B-Ta₂O₅, N_O (site 1 of 3), doped with 10% nitrogen / r²SCAN / lattice constant a: 13.01 Å / length of lattice vector b: 4.878 Å / cell length c: 5.549 Å / average distance from the dopant site to its 2 nearest neighbors: 1.985 Å / relative change in mean atomic volume: 1.646 %
cubic SnF₂ (111) surface (Fm3̄m, cubic), slab thickness = 10.0 Å / LAK / E_vac − E_VBM: 5.81 eV
orthorhombic CaC₂ (001) surface (Cmcm, orthorhombic), slab thickness = 4.8 Å / LDA / DOS near E_F (about ±0.2 eV): 0.680 states/eV per atom
tetragonal TiTaMo₆ (P4/mmm, tetragonal), Pb_Ti, 1 in every 4 substituted / PBE / lattice constant a: 4.515 Å / cell length c: 6.390 Å / average distance from the dopant site to its 8 nearest neighbors: 2.829 Å / relative change in mean atomic volume: 1.487 %
Ge2SeTe (P21/m), sheet, 2 layers / HSE06@PBE (remark: doubtful: the cells may differ in a second way, such as a distortion that only some of them made, so their differences needn't come from the stated change) / E_vac − E_VBM: 4.34 eV
orthorhombic Na₆Cl₅I (Cmmm, orthorhombic) / PBE+D4 / calculated max. energy gap near E_F: 4.614 eV / calculated energy gap between occupied and unoccupied states: 4.614 eV
trigonal Hf₃S₃Te₂Se (P31m, trigonal), nanosheet, 1L nanosheet / LDA (remark: doubtful) / electron affinity (EA): 5.00 eV
monoclinic B₄N₃P (Cm, monoclinic) / HSE06@PBE / calculated lowest direct bandgap: 1.939 eV
monoclinic TiVO₄ (Pc, monoclinic), Va_Ti[0], cell size N_atoms = 36 / r²SCAN / DOS near E_F (about ±0.4 eV): 0.137 states/eV per atom / spin polarization ratio near the Fermi energy: 85.04 % / total spin magnetic moment of the cell: 2 μB / largest atomic spin magnetic moment: 0.687 μB
orthorhombic YAl₂InN₄ (Cmmm, orthorhombic) / PW91 (remark: doubtful: the cell and its end members may not have kept one structure) / mixing energy relative to YAl₃N₄ and YIn₃N₄ in the Cmmm structure: 200.3 meV per atom
3R-Nb₂CS₂, nanosheet, 1L nanosheet / r2SCAN+D3(BJ) (remark: doubtful) / workfunction: 5.74 eV
rhombohedral HgMgSeTe (112̄0) surface (R3m, rhombohedral), slab thickness = 13.5 Å / MACE-MPA-0+D3(BJ) (machine-learned potential) / surface energy σ: 0.33 J/m2
CdHgTe2 (Cm), neutral Te vacancy (site 5 of 6), 36-atom cell, from the pure elements / PBEsol / E_f: 1.73 eV
monoclinic NaSc₂AgO₄ (010) surface (C2/m, monoclinic), slab thickness = 8.0 Å / LDA (remark: doubtful: it includes the strain energy of another functional's geometry) / surface energy σ: 1.44 J/m2
tetragonal GeSc₂Te₄ (100) surface (I4̄m2, tetragonal), slab thickness = 5.9 Å / PBEsol (remark: doubtful: it includes the strain energy of another functional's geometry) / surface energy σ: 0.26 J/m2
cubic In₄Sb₃As (P4̄3m, cubic) / optB88-vdW / cell volume per atom: 35.1 Å³/atom
Janus SnSSe (P3m1, trigonal), nanosheet, 2L / HSE06 (remark: doubtful) / electron affinity (EA): 5.38 eV
tetragonal Fe₂ZrSi₂ (I4/mmm, tetragonal) / PBE / DOS near E_F (about ±0.2 eV): 0.796 states/eV per atom
cubic LaN (Fm3̄m, cubic) / optB88-vdW / cell volume per atom: 18.9 Å³/atom; vs measured: volume 18.30 Å³/atom (diffraction)
monoclinic MgCdI₄ (C2/m, monoclinic) / r2SCAN+D4 / cell volume per atom: 35.8 Å³/atom
tetragonal CuSn₃O₄ (P4mm, tetragonal), Sb_Sn (site 3 of 3), 1 in every 12 substituted / rev-vdW-DF2 (remark: doubtful) / cell length c: 8.909 Å
CdNiTiTe₄, nanosheet / PBE / DOS near E_F (about ±0.4 eV): 0.830 states/eV per atom / spin polarization ratio near the Fermi energy: -0.59 %
monoclinic AlSe (C2/m, monoclinic), nanosheet, 5L / HSE06@PBE / electron affinity (EA): 3.28 eV
zinc-blende GaSb (F4̄3m, cubic), Sn_Sb, 1 in every 16 substituted / HSE03 / largest atomic spin magnetic moment: 0.067 μB